DFT results

Within PBE, MoPI [P-6m2] (remark: doubtful: it includes the strain energy of another functional's geometry) is found to have a ΔE_f of 0.13 eV atom⁻¹.

Ti2Ni2GeSi [Pmn21] was studied in PBE (remark: doubtful: it includes the strain energy of another functional's geometry), where its ΔE_f equals -0.74 eV atom⁻¹.

Within revPBE+D3(BJ), chalcopyrite CuGaS2 [I-42d] (space group Cc before optimization) is found to have a ΔE_f of -0.71 eV atom⁻¹.

Cd5Zn3Se8 [Cm] was studied in PBE, where its ΔE_f equals -0.64 eV atom⁻¹.

Within PET-OMat-S (machine-learned potential), CdPt7 [Fm-3m] is found to have a ΔE_f of -0.11 eV atom⁻¹.

Within r2SCAN, Li3AlGa2S3Se3 [Cm] (remark: doubtful: it includes the strain energy of another functional's geometry) is found to have a ΔE_f of -1.05 eV atom⁻¹.

Within PW91, Pt2SSe3 [P-1] (remark: doubtful: it includes the strain energy of another functional's geometry) is found to have a ΔE_f of -0.35 eV atom⁻¹.

PtSiCSn [P3m1] was studied in rev-vdW-DF2, where its ΔE_f equals 0.13 eV atom⁻¹.

Within PBE, Mo4Ag [I4/mmm] (remark: doubtful: it includes the strain energy of another functional's geometry) is found to have a ΔE_f of 0.36 eV atom⁻¹.

Sc2InAlN4 [P2/m] was studied in PBE, where its ΔE_f equals -1.06 eV atom⁻¹.

Within SCAN, Ga2Al2N3As [R3m] (remark: doubtful: it includes the strain energy of another functional's geometry) is found to have a ΔE_f of -0.70 eV atom⁻¹.

Ni7Al2Pb2 [P-6m2] was studied in MACE-MPA-0 (machine-learned potential), where its ΔE_f equals -0.04 eV atom⁻¹.

Within LAK, Hf3SnO8 [P2/m] (remark: doubtful: it includes the strain energy of another functional's geometry) is found to have a ΔE_f of -3.45 eV atom⁻¹.

HfNbO4 [P-4m2] was studied in LDA, where its ΔE_f equals -3.40 eV atom⁻¹.

Within r2SCAN, GeScSbS4 [R3m] (remark: doubtful: it includes the strain energy of another functional's geometry) is found to have a ΔE_f of -0.89 eV atom⁻¹.

AuCuCd2Si2 [F222] was studied in PBEsol, where its ΔE_f equals 0.16 eV atom⁻¹.

Within r2SCAN, Ru3Rh [P-6m2] is found to have a ΔE_f of 0.00 eV atom⁻¹.

LuHgSn [F-43m] was studied in optB88-vdW, where its ΔE_f equals -0.31 eV atom⁻¹.

Within rVV10, VCrS4 [P-6m2] is found to have a ΔE_f of -0.87 eV atom⁻¹.

Al8Se5S3 [P3m1] was studied in r2SCAN+D3(BJ), where its ΔE_f equals -0.90 eV atom⁻¹.

AsGaB2N4 [Pm] was studied in LDA, where its ΔE_f equals -0.39 eV atom⁻¹.

Mg3Cu3As4 [P-43m] was studied in MACE-MPA-0 (machine-learned potential), where its ΔE_f equals -0.18 eV atom⁻¹.

RuMo3Si8 [Cmmm] was studied in PET-OMat-S (machine-learned potential), where its ΔE_f equals -0.19 eV atom⁻¹.

Within PBEsol, Pb2SbVO6 [Amm2] (remark: doubtful: the run may have ended in a false, metastable or unconverged electronic or spin state) is found to have a ΔE_f of -1.59 eV atom⁻¹.

Within PBE+U, SrNiMn3O8 [R-3m] is found to have a ΔE_f of -2.05 eV atom⁻¹.

ZrSnSe4 [P-4m2] was studied in PBE (remark: doubtful: it includes the strain energy of another functional's geometry), where its ΔE_f equals -0.63 eV atom⁻¹.

Sn9Si [R3m] was studied in PBEsol, where its ΔE_f equals 0.05 eV atom⁻¹.

WReSe4 [P2_1/m] was studied in MACE-MPA-0 (machine-learned potential) (remark: doubtful: it includes the strain energy of another functional's geometry), where its ΔE_f equals -0.38 eV atom⁻¹.

Measurements on SiC (F-43m) find a formation enthalpy of -73.19 kJ/mol (298.15 K). Within rSCAN, 3C-SiC [F-43m] (remark: doubtful: it includes the strain energy of another functional's geometry) is found to have a ΔE_f of -0.36 eV atom⁻¹.

Within PBEsol, Cu2GaAlO4 [C2/m] is found to have a ΔE_f of -1.74 eV atom⁻¹.

Within r2SCAN, Hg2Zn3S4Se [R3m] (remark: doubtful: it includes the strain energy of another functional's geometry) is found to have a ΔE_f of -0.61 eV atom⁻¹.

Within PET-OMat-S (machine-learned potential), PtPd2NiSi4 [Pm] is found to have a ΔE_f of -0.54 eV atom⁻¹.